Within PBEsol, L10 PtZn (space group P4/mmm) is found to have a phonon-limited resistivity along the most conductive direction at 300 K of 2.39 uOhm cm, a resistivity anisotropy ρ_max/ρ_min of 1.50, a resistivity due to phonon scattering at 77 K, calculated with Ziman's formula of 0.58 uOhm cm, a temperature coefficient of resistivity (TCR) due to electron-phonon scattering at 300 K of 0.35 % per K, a Drude scattering time τ at 300 K of 28.4 fs and a DFT-PBEsol intraband plasma frequency of 7.49 eV.
TiTcAs2 (space group Pmc21) was studied in r2SCAN, where its phonon-limited resistivity along the most conductive direction at 300 K equals 91.53 uOhm cm.
Within PBEsol, β-NiAl is found to have a phonon-limited resistivity along the most conductive direction at 300 K of 5.55 uOhm cm, a resistivity anisotropy ρ_max/ρ_min of 1.00 and an electrical resistivity of a square nanowire 8 nm wide at 300 K of 15.2 uOhm cm.
Within r2SCAN, the platinum zinc indium silicide Pt4ZnInSi (space group P4/mmm) is found to have a phonon-limited resistivity along the most conductive direction at 300 K of 4.12 uOhm cm, a resistivity anisotropy ρ_max/ρ_min of 1.79, a phonon contribution to the resistivity at 77 K (Ziman formula, r2SCAN meta-GGA) of 1.05 uOhm cm, a r2SCAN phonon-limited TCR at 300 K of 0.358 % per K, a r2SCAN Drude scattering time τ at 300 K of 19.0 fs and a plasma energy ħω_p (r2SCAN) of 6.64 eV.
Within PBEsol, Cu3 S1 Se2 (space group Amm2) is found to have a phonon-limited resistivity along the most conductive direction at 300 K of 17.45 uOhm cm, a resistivity anisotropy ρ_max/ρ_min of 6.89, a resistivity due to phonon scattering at 77 K, calculated with Ziman's formula of 5.35 uOhm cm, a temperature coefficient of resistivity (TCR) due to electron-phonon scattering at 300 K of 0.36 % per K, a Drude scattering time τ at 300 K of 17.1 fs and a DFT-PBEsol intraband plasma frequency of 3.17 eV.
Within PBEsol, fluorite-type LaH2 (space group Fm-3m) is found to have a phonon-limited resistivity along the most conductive direction at 300 K of 15.92 uOhm cm, a resistivity anisotropy ρ_max/ρ_min of 1.00, a resistivity due to phonon scattering at 77 K, calculated with Ziman's formula of 2.79 uOhm cm, a temperature coefficient of resistivity (TCR) due to electron-phonon scattering at 300 K of 0.39 % per K, a Drude scattering time τ at 300 K of 19.8 fs and a DFT-PBEsol intraband plasma frequency of 3.94 eV. Experimentally, LaH2 (Fm-3m) has a plasma energy of 3.88 eV (film, ellipsometry).
Within r2SCAN, the tantalum arsenide TaAs (space group P-6m2) is found to have a phonon-limited resistivity along the most conductive direction at 300 K of 13.53 uOhm cm, a resistivity anisotropy ρ_max/ρ_min of 2.68, a phonon contribution to the resistivity at 77 K (Ziman formula, r2SCAN meta-GGA) of 3.30 uOhm cm, a r2SCAN phonon-limited TCR at 300 K of 0.371 % per K, a r2SCAN Drude scattering time τ at 300 K of 57.6 fs and a plasma energy ħω_p (r2SCAN) of 1.91 eV.
the zirconium copper phosphide ZrCu2P2 (space group P-3m1) was studied in PBEsol, where its phonon-limited resistivity along the most conductive direction at 300 K equals 14.21 uOhm cm, its resistivity anisotropy ρ_max/ρ_min equals 1.60, its resistivity due to phonon scattering at 77 K, calculated with Ziman's formula equals 2.29 uOhm cm, its temperature coefficient of resistivity (TCR) due to electron-phonon scattering at 300 K equals 0.39 % per K, its Drude scattering time τ at 300 K equals 27.9 fs and its DFT-PBEsol intraband plasma frequency equals 3.04 eV.
LuPt2Au intermetallic (space group P4/mmm) was studied in PBEsol, where its phonon-limited resistivity along the most conductive direction at 300 K equals 10.24 uOhm cm, its resistivity anisotropy ρ_max/ρ_min equals 1.63, its resistivity due to phonon scattering at 77 K, calculated with Ziman's formula equals 2.78 uOhm cm, its temperature coefficient of resistivity (TCR) due to electron-phonon scattering at 300 K equals 0.346 % per K, its Drude scattering time τ at 300 K equals 56.5 fs and its DFT-PBEsol intraband plasma frequency equals 2.51 eV.
Within PBEsol, LaZn2Al2 intermetallic (space group I4/mmm) is found to have a phonon-limited resistivity along the most conductive direction at 300 K of 11.55 uOhm cm, a resistivity anisotropy ρ_max/ρ_min of 2.18, a resistivity due to phonon scattering at 77 K, calculated with Ziman's formula of 2.20 uOhm cm, a temperature coefficient of resistivity (TCR) due to electron-phonon scattering at 300 K of 0.37 % per K, a Drude scattering time τ at 300 K of 16.4 fs and a DFT-PBEsol intraband plasma frequency of 4.61 eV.
the magnesium titanium indium carbide MgTi4InC2 (space group P-6m2) was studied in PBEsol, where its phonon-limited resistivity along the most conductive direction at 300 K equals 12.93 uOhm cm, its resistivity anisotropy ρ_max/ρ_min equals 8.56, its resistivity due to phonon scattering at 77 K, calculated with Ziman's formula equals 1.65 uOhm cm, its temperature coefficient of resistivity (TCR) due to electron-phonon scattering at 300 K equals 0.42 % per K, its Drude scattering time τ at 300 K equals 22.1 fs and its DFT-PBEsol intraband plasma frequency equals 3.47 eV.
Within PBEsol, the lithium cobalt silicide LiCoSi4 (space group I4/mcm) is found to have a phonon-limited resistivity along the most conductive direction at 300 K of 8.26 uOhm cm, a resistivity anisotropy ρ_max/ρ_min of 3.07, a resistivity due to phonon scattering at 77 K, calculated with Ziman's formula of 1.04 uOhm cm, a temperature coefficient of resistivity (TCR) due to electron-phonon scattering at 300 K of 0.434 % per K, a Drude scattering time τ at 300 K of 29.4 fs and a DFT-PBEsol intraband plasma frequency of 3.33 eV.
Within PBEsol, Ge1 P3 (space group R-3m) is found to have a phonon-limited resistivity along the most conductive direction at 300 K of 15.20 uOhm cm, a resistivity anisotropy ρ_max/ρ_min of 2.20, a resistivity due to phonon scattering at 77 K, calculated with Ziman's formula of 2.95 uOhm cm, a temperature coefficient of resistivity (TCR) due to electron-phonon scattering at 300 K of 0.39 % per K, a Drude scattering time τ at 300 K of 12.0 fs and a DFT-PBEsol intraband plasma frequency of 4.14 eV.
ordered Mg0.4Zn0.6Pd (space group Cmmm) was studied in r2SCAN, where its phonon-limited resistivity along the most conductive direction at 300 K equals 3.16 uOhm cm, its resistivity anisotropy ρ_max/ρ_min equals 2.03, its phonon contribution to the resistivity at 77 K (Ziman formula, r2SCAN meta-GGA) equals 0.85 uOhm cm, its r2SCAN phonon-limited TCR at 300 K equals 0.355 % per K, its r2SCAN Drude scattering time τ at 300 K equals 24.8 fs and its plasma energy ħω_p (r2SCAN) equals 6.45 eV.
Within PBEsol, Pt3InAl2 intermetallic (space group P6/mmm) is found to have a phonon-limited resistivity along the most conductive direction at 300 K of 3.79 uOhm cm, a resistivity anisotropy ρ_max/ρ_min of 10.04, a resistivity due to phonon scattering at 77 K, calculated with Ziman's formula of 1.82 uOhm cm, a temperature coefficient of resistivity (TCR) due to electron-phonon scattering at 300 K of 0.35 % per K, a Drude scattering time τ at 300 K of 14.7 fs and a DFT-PBEsol intraband plasma frequency of 5.94 eV.
Within PBEsol, the lanthanum ruthenium germanide LaRuGe (space group P4/nmm) is found to have a phonon-limited resistivity along the most conductive direction at 300 K of 43.24 uOhm cm, a resistivity anisotropy ρ_max/ρ_min of 1.45, a resistivity due to phonon scattering at 77 K, calculated with Ziman's formula of 10.42 uOhm cm, a temperature coefficient of resistivity (TCR) due to electron-phonon scattering at 300 K of 0.35 % per K, a Drude scattering time τ at 300 K of 8.1 fs and a DFT-PBEsol intraband plasma frequency of 3.33 eV.